| Compound | Symmetry | Functional | Volume [Å^3/atom] | experimental value |
|---|---|---|---|---|
| CsNbO3 | P4mm, #99 | r2SCAN+rVV10 | 17.7 | CsNbO3 (P21/c): volume 18.67 Å³/atom (diffraction) |